Simulation summary

* BaAlF5 in C2/c: r²SCAN calculated Eg 7.65 eV
* cesium auride in #194: r²SCAN calculated Eg 2.33 eV [lab value: CsAu (Pm-3m): optical gap = 2.6 eV (optical absorption)]
* GaNb5Sb2 in #140: HSE06 calculated Eg 0.00 eV
* Tl3TaS4 in P-43m: HSEsol calculated Eg 4.13 eV [lab value: Tl3TaS4 (I-43m): band gap = 2.7 eV (optical absorption edge)]
* Bi2BrClTe2 in #6: HSE06 calculated Eg 1.80 eV
* NbIBr3 in C2/m: HSE06 calculated Eg 0.49 eV
* KCaYSe3 in P21/m: r²SCAN+rVV10 calculated Eg 2.27 eV
* Br2ClLa2 in #12: HSE06 calculated Eg 0.71 eV